According to vdW-DF-cx, orthorhombic SrSnO3 in Imma has a V/N of 13.7 Å³ per atom. In experiments on SrSnO3 (Pnma), the volume is 13.07 Å³/atom (diffraction).
At the MACE-MPA-0 (machine-learned potential) level, monoclinic InGa2BSb4 in Pm ((001) in-plane biaxial strain of +2%) shows a V/N of 29.1 Å³ per atom.
According to rVV10, MoSSe in Cm has a V/N of 19.9 Å³ per atom.
At the r2SCAN0 level, rhombohedral InAl3P2As2 in R3m ((0001) in-plane biaxial strain of +1%) shows a V/N of 23.0 Å³ per atom.
At the PET-MAD-S 1.6 (machine-learned potential) level, monoclinic KTlIn2F4 in Pm shows a V/N of 19.5 Å³ per atom.
According to PET-MAD-S 1.6 (machine-learned potential), monoclinic Nb5Ge in P2/m has a V/N of 17.5 Å³ per atom.
At the HSE12+SOC level, PtTe2 in P-3m1 (-0.5% uniaxial strain along [11-20]) shows a V/N of 25.9 Å³ per atom. In experiments on unstrained PtTe2 (P-3m1), the volume is 24.43 Å³/atom (diffraction).
At the WC level, rhombohedral SbGaF6 in R-3 shows a V/N of 13.9 Å³ per atom.
According to LDA, SiP in P-3m1 (+1% biaxial strain in the (0001) plane) has a V/N of 19.4 Å³ per atom. As measured, unstrained SiP (Cmc21) has a volume of 20.64 Å³/atom (293 K, diffraction).
At the optPBE-vdW level, AgHgBi2As2 in Pm shows a V/N of 27.5 Å³ per atom.
At the HSE06 level, tetragonal AgCu2AsTe4 in I-42m ((001) in-plane biaxial strain of +0.8%) shows a V/N of 28.4 Å³ per atom.
At the MS-B86bl level, monoclinic NaICl2 in C2/c ((001) in-plane biaxial strain of +2%) shows a V/N of 36.3 Å³ per atom.
According to PBEsol, rhombohedral Ga6ScAlO12 in R-3 has a V/N of 10.1 Å³ per atom.
At the r2SCAN level, trigonal Ti3Mo2Ge3C8 in P3m1 shows a V/N of 12.7 Å³ per atom.
According to PBEsol, A15 V3Pd has a V/N of 13.4 Å³ per atom. Experimentally, it has a volume of 14.07 Å³/atom (diffraction).
According to PET-OMat-S+D3(BJ) (machine-learned potential), monoclinic Sr4Te2BrCl3 in Cm has a V/N of 32.3 Å³ per atom.
According to HSE06, hexagonal Ti4Ga3 in P6/mmm has a V/N of 15.6 Å³ per atom.
At the rMS-RPBEl level, cubic SrMg2Y in Fm-3m shows a V/N of 32.7 Å³ per atom.
According to r2SCAN+D3(BJ), CrB-type NbB ((001) in-plane biaxial strain of -1.6%) has a V/N of 11.0 Å³ per atom. Measurements on unstrained NbB (Cmcm) find a volume of 11.39 Å³/atom (diffraction).
According to PBEsol, Mg4Pd2GaAl in P-6m2 has a V/N of 17.8 Å³ per atom.
At the HSE06 level, orthorhombic Sn3GeSi2 in Imm2 shows a V/N of 27.6 Å³ per atom.
At the PBEsol level, triclinic CdScAlSe3Te in P1 shows a V/N of 28.3 Å³ per atom.
According to r2SCAN, chalcopyrite CdGeAs2 in I-42d has a V/N of 25.3 Å³ per atom.
At the N12 level, tetragonal VNi6Bi in P4/mmm shows a V/N of 12.2 Å³ per atom.